compound  space group  method  remark  result  measured
silver chromium thiophosphate (AgCrP₂S₆)  #163  r2SCAN  the magnetic order is undecided  maximum local magnetic moment 2.84 μ_B; μ0M 0.00 T; energetic preference for ferromagnetism over the lowest-lying alternative ordering 0.0 meV per magnetic atom  -
InNi₂O₄  #227  r2SCAN  -  maximum local magnetic moment 1.32 μ_B; μ0M 0.46 T; modulus of the electron spin polarization P(EF) 100 %; energetic preference for ferromagnetism over the lowest-lying alternative ordering 10 meV per magnetic atom  -
Al₂Fe₂Sb₂O₉  #55  r2SCAN+U  -  maximum local magnetic moment 3.73 μ_B; μ0M 0.00 T; energetic preference for ferromagnetism over the lowest-lying alternative ordering -130 meV per magnetic atom  -
L12-ordered Ni₃Co  -  r2SCAN  -  maximum local magnetic moment 2.08 μ_B; μ0M 1.14 T; modulus of the electron spin polarization P(EF) 80 %; energetic preference for ferromagnetism over the lowest-lying alternative ordering 70 meV per magnetic atom  Co0.25Ni0.75 (alloy, fcc, Fm-3m): saturation moment per atom = 0.876 μB (298 K); Ni3Co (alloy, Fm-3m): ordered moment = 1.9 μB (for Co, neutron diffuse scattering)
FeMn₃As₂  #99  r2SCAN  -  maximum local magnetic moment 3.87 μ_B; μ0M 0.78 T; modulus of the electron spin polarization P(EF) 29 %; energetic preference for ferromagnetism over the lowest-lying alternative ordering -67.8 meV per magnetic atom  -
MoInO₃  #148  r2SCAN+U  -  maximum local magnetic moment 1.78 μ_B; μ0M 0.00 T; energetic preference for ferromagnetism over the lowest-lying alternative ordering -99 meV per magnetic atom  -
AlMnLiF₆  #150  r2SCAN+U  the magnetic order is undecided  maximum local magnetic moment 4.25 μ_B; μ0M 0.20 T; energetic preference for ferromagnetism over the lowest-lying alternative ordering 0.0 meV per magnetic atom  -
CrLiTe₂  #187  r2SCAN  -  maximum local magnetic moment 3.32 μ_B; μ0M 0.00 T; energetic preference for ferromagnetism over the lowest-lying alternative ordering -34 meV per magnetic atom  CrLiTe2 (P-3m1): ordered moment = 3.09 μB (for Cr, 1.8 K, neutron powder diffraction)
CuBF₅  #14  r2SCAN+U+rVV10  -  maximum local magnetic moment 0.79 μ_B; μ0M 0.00 T; energetic preference for ferromagnetism over the lowest-lying alternative ordering -11.5 meV per magnetic atom  -
InBiBaRbO₆  #216  r2SCAN  -  maximum local magnetic moment 0.17 μ_B; μ0M 0.08 T; modulus of the electron spin polarization P(EF) 100 %; energetic preference for ferromagnetism over the lowest-lying alternative ordering 10 meV per magnetic atom  -
higher manganese silicide Mn₄Si₇  -  r2SCAN  -  maximum local magnetic moment 0.67 μ_B; μ0M 0.00 T  -
Cu₂Zn₃As₃O₁₂  #15  r2SCAN+U  -  maximum local magnetic moment 0.69 μ_B; μ0M 0.00 T; energetic preference for ferromagnetism over the lowest-lying alternative ordering -1 meV per magnetic atom  -
LiIn2MoF6  Fm-3m  r2SCAN+U  the magnetic order is undecided  maximum local magnetic moment 1.75 μ_B; μ0M 0.24 T; energetic preference for ferromagnetism over the lowest-lying alternative ordering 0.0 meV per magnetic atom  -
FeCoO₃  #62  r2SCAN+U  -  maximum local magnetic moment 3.92 μ_B; μ0M 0.00 T; energetic preference for ferromagnetism over the lowest-lying alternative ordering -92 meV per magnetic atom  -
BiMg₃N  #194  r2SCAN  the magnetic order is undecided  maximum local magnetic moment 0.06 μ_B; μ0M 0.01 T; modulus of the electron spin polarization P(EF) 55 %  -
MoCu₃Sm₄O₁₂  #11  r2SCAN+U  4f moments left out  maximum local magnetic moment 0.65 μ_B; μ0M 0.00 T; energetic preference for ferromagnetism over the lowest-lying alternative ordering -30 meV per magnetic atom  -